Simulation summary

We ran DFT (PBE) on Ga2InN3 (No. 164) (-2% [11-20] uniaxial strain) and found that its total energy per atom referenced to zero strain is 3.714 meV/atom and its uniaxial stress σ (positive in tension) is -5.471 GPa.
When Zr4TiC2N3 (No. 139) is calculated with SevenNet-0 (machine-learned potential), the lowest zone-center optical phonon frequency (negative if imaginary) is 93.94 cm-1.
When Al2Cu (I4/mcm) is measured, the shear modulus is 41.4 GPa (4.2 K, ultrasonic pulse-echo). When Al2Cu (body-centred tetragonal, I4/mcm) is measured, the Young's modulus is 105 GPa. When fluorite-type Al2Cu (Fm-3m) is calculated with DFT (PBEsol), the near-Fermi-level density of states (DOS, window half-width ≈ 0.2 eV) is 0.281 states/eV per atom, the mean Fermi velocity ⟨v_F⟩ is 11.43 10⁵ m/s, the G_Hill is 58.70 GPa, the Hill-averaged Young's modulus is 148.1 GPa, the elastic stiffness constant C11 is 170.2 GPa and the elastic stiffness constant C12 is 70.03 GPa.
We ran DFT (PBE) on ScIn4AlN6 (No. 8) (+2% [100] uniaxial strain) and found that its unit-cell parameter a is 13.04 Å, its unit-cell edge length b is 3.468 Å, its unit-cell edge length c is 8.199 Å, its calculated density is 5.706 g/cm3, its average nearest-neighbor distance ⟨d_NN⟩ is 2.074 Å and its minimum first-shell distance around Al is 1.934 Å.
We ran DFT-LDA on KCo2Ga9 (No. 191) and found that its E_form is -0.3 eV atom⁻¹.
When MgZrTa2O8 (Cm) is calculated with DFT (PBEsol), the theoretical minimum direct band gap is 3.293 eV.
We ran PBE+D3 on In2BiF (No. 129) (-1.6% (001) biaxial strain) and found that its near-Fermi-level density of states (DOS, window half-width ≈ 0.2 eV) is 0.254 states/eV per atom.
We ran MACE-MPA-0 (machine-learned potential) on AgCuO4 (No. 74) ([010] axis strained by +2%, remaining dimensions unchanged) and found that its total energy per atom referenced to zero strain is 1.388 meV/atom and its uniaxial stress σ (positive in tension) is 1.576 GPa.
We ran r2SCAN meta-GGA on Pt4GeSi (No. 187) and found that its E_form is -0.3 eV atom⁻¹.
As measured, unstrained Si3N4 (P31c) has an optical gap of 5.6 eV (powder, diffuse reflectance edge). When α-trisilicon tetranitride (No. 159) (-2.25% (0001) biaxial strain) is calculated with DFT (PBEsol), the theoretical minimum direct band gap is 5.015 eV.
When a two-dimensional (2D) nanosheet of GaBCO is calculated with HSE03 (remark: doubtful), the electron affinity (EA) is 4.2 eV.
We ran PBE+D3(BJ) on ZrTe2 (zirconium(IV) telluride) (No. 164) (remark: doubtful) and found that its mean atomic volume is 28 A^3/atom.
When ZnPb3O4 (No. 99) (+0.5% [100] uniaxial strain) is calculated with PET-OMAD-S+D3(BJ) (machine-learned potential), the mean atomic volume is 17 A^3/atom.
When Ta3W2C5 (No. 166) (pressure: 2 GPa) is calculated with r²SCAN+rVV10, the theoretical energy gap is 0.0 eV.
When MnFeNi6 (No. 123) (-3% (001) biaxial strain) is calculated with DFT (PBEsol), the net magnetic moment μ is 1.2 μ_B/atom.
We ran PBE+D3(BJ) on WNbS4 (No. 187) (+0.5% (0001) biaxial strain) and found that its near-Fermi-level density of states (DOS, window half-width ≈ 0.2 eV) is 0.427 states/eV per atom, its total energy per atom referenced to zero strain is 0.621 meV/atom and its average in-plane normal stress (+ tensile, − compressive) is 1.339 GPa.
When CuNiSi2O6 (C2/c) is calculated with PBE+U, the largest on-site spin moment is 1.810 μB.
We ran r2SCAN meta-GGA on HgZnS2 (No. 156) and found that its mean atomic volume is 23 A^3/atom.
When CrMnP2 (No. 164) (cell parameters taken from CrMnAs2) is calculated with AM05, the net magnetic moment μ is 1.4 μ_B/atom.
When RbH8InN4 (No. 85) (-0.75% (001) biaxial strain) is calculated with PET-MAD-S 1.6+D3(BJ) (machine-learned potential), the mean atomic volume is 11 A^3/atom.
We ran TPSS on MoCoAl10 (No. 148) and found that its theoretical energy gap is 0.0 eV.
When Ge3Si (No. 156) is calculated with PET-OMAD-S (machine-learned potential), the mean atomic volume is 22 A^3/atom.
Experiment gives unstrained Cs3Cu8Se6 (C2/m) a volume of 22.98 Å³/atom (diffraction). When Cs3Cu8Se6 (No. 12) (-0.5% (001) biaxial strain) is calculated with DFT (PBEsol), the mean atomic volume is 21 A^3/atom.
We ran GW (G0W0@PBE) on SiSn (No. 186) (pressure: 2 GPa) and found that its theoretical minimum direct band gap is 0.695 eV.